Computed values

Crystal, Symmetry, System, Functional, Remark, Result, experimental value
SiC, P3m1, -, rev-vdW-DF2, -, volume 10.7 Å3/atom, "SiC (24-layer polytype, R3m): volume = 10.37 Å³/atom (diffraction)"
LuTaO4, P21/c, -, DFT-PBEsol, doubtful, effective mass of electrons 1.54 m_e, -
TlGeI3, Pm-3m, -, WC, doubtful: the gap is so narrow that the bands may be inverted, effective mass of electrons 0.06 m_e, -
CuCoNi, I4mm, -, SevenNet-l3i5 (machine-learned potential), -, minimum optical phonon frequency ω_min at the Γ point (imaginary modes negative) 156.4 cm⁻¹, -
B32 LiGa, -, constrained to the LiAl lattice, DFT (LDA), without LO-TO splitting, highest-frequency Γ mode without LO–TO splitting 356 cm⁻¹, -
SrSnPb2, P4/mmm, at 1 GPa, PBE+D3(BJ), -, volume 29.8 Å3/atom, -
RuBiO3, Pm-3m, -, PW91, -, magnetic moment per atom 0.19 Bohr magnetons per atom, -
ZnSiN2, P3m1, uniaxially strained by -0.8% along [1-100], HSE06@PBE, -, computed smallest valence-to-conduction band gap at the same k-point 2.224 eV, -
GaAs, -, (110)-plane biaxial strain: +1%, PBE+D3, -, energy relative to the unstrained structure 2.184 meV/atom; mean in-plane stress σ_∥ (positive = tensile) 1.399 GPa, -
SbBN2, P3m1, -, PET-OMAD-S (machine-learned potential), without LO-TO splitting, highest-frequency Γ mode without LO–TO splitting 829 cm⁻¹, -
alpha-cristobalite GeO2, P41212, -, AM05, -, computed smallest valence-to-conduction band gap at the same k-point 3.268 eV, "GeO2 (rutile, P42/mnm): band gap = 4.6 eV"
tetragonal WSi2, I4/mmm, -0.5% biaxial strain in the (100) plane, revPBE, without LO-TO splitting, highest-frequency Γ mode without LO–TO splitting 450 cm⁻¹, "WSi2 (I4/mmm): highest zone-centre phonon = 450 cm⁻¹ (film, Raman scattering)"